Crystal & Symmetry & observed & Theory & Result \\
\hline
AlNi$_{3}$Y$_{2}$Si$_{4}$ & P$\bar{4}$m2 & - & r2SCAN meta-GGA & density of states at the Fermi level 0.31 per eV per atom \\
Ba2Sr3InGa5 & P-6m2 & - & r2SCAN meta-GGA & V/N 29.4 A^3/atom \\
NpAgLiBr$_{6}$ & P$\bar{3}$1c & - & HSE06 hybrid DFT & calculated bandgap 2.54 eV \\
PbCaBa & Pnma & - & r2SCAN meta-GGA & electron density-of-states effective mass 0.43 m_0; effective density of states in the conduction band at 300 K 7.2e+18 cm⁻³; energy separation to the next conduction band 0.44 eV; hole effective mass 0.77 m_0; density of states effective mass of holes 2.1 m_0; effective density of states at the valence band edge at 300 K 7.6e+19 cm⁻³ \\
CsSiH$_{5}$ & Imma & - & r2SCAN meta-GGA & V/N 14.9 A^3/atom \\
ZrMgSc$_{2}$ & P4mm & - & r2SCAN meta-GGA & Sc 3d contribution to N(E$_{F}$) in states per eV per Sc atom 0.49; Zr 4d contribution to N(E$_{F}$) in states per eV per Zr atom 0.69 \\
IrCoV & P6$_{3}$/mmc & - & r2SCAN meta-GGA & L* 84; CIELAB a* (+ red, − green) 0.00; b* -2; chroma C* 2 \\
Cu$_{4}$Mg$_{3}$Sc & P4/mmm & - & r2SCAN meta-GGA & real part of the dielectric function at 633 nm -14; dielectric loss factor ε″ at 633 nm wavelength 15 \\
Ba5Ru2O10 & C2221 & - & r2SCAN meta-GGA & dE_g/dP -11.5 meV/GPa; calculated bandgap volume deformation potential α$_{V}$ 0.94 eV; calculated dE_g^dir/d ln V 0.88 eV; relative change in magnetic moment per unit volumetric strain, (dM/M)/(dV/V) 0.19; bulk modulus under hydrostatic loading 81.7 GPa \\
PdRh$_{4}$Nb$_{5}$ & P4/mmm & - & r2SCAN meta-GGA & width of the hyperbolic frequency range 0.00 eV; mean interband ε″ (800–2500 nm) 35 \\
beta-AuSe & - & - & r²SCAN+rVV10 & onset of interband transitions 0.90 eV; opaque-surface solar absorptance α$_{sol}$ 56 %; light transmittance τ$_{v}$ of a 10 nm layer 27 %; width of the hyperbolic frequency range 0.00 eV; mean interband ε″ (800–2500 nm) 5.3 \\
Zr$_{5}$O$_{2}$N & C2/c & - & r2SCAN meta-GGA & stiffness matrix element C$_{11}$ 323 GPa; stiffness matrix element C$_{12}$ 111 GPa; stiffness matrix element C$_{13}$ 117 GPa; stiffness matrix element C$_{22}$ 337 GPa; stiffness matrix element C$_{23}$ 102 GPa; stiffness matrix element C$_{33}$ 325 GPa \\
FeNa$_{4}$O$_{3}$ & P2$_{1}$/c & FeNa4O3 (Cc): formation enthalpy = -1206 kJ/mol (298 K, acid solution calorimetry) & r²SCAN+U & formation energy per atom -1.52 eV/atom \\
ReYbN$_{3}$ & C2/c & - & r2SCAN meta-GGA & formation energy per atom -0.79 eV/atom \\
V$_{3}$NaO$_{6}$ & P$\bar{1}$ & - & r²SCAN+U & EFG V$_{zz}$ (Na) -1.65 ×10²¹ V/m²; EFG asymmetry parameter η at the Na site 0.11; modulus of the sodium nuclear quadrupole coupling e²Qq/h 4.15 MHz; highest ν$_{NQR}$(Na) 2.08 MHz \\
Cu$_{15}$Pd$_{2}$Ba$_{2}$ & R$\bar{3}$m & - & r2SCAN meta-GGA & V/N 15.0 A^3/atom \\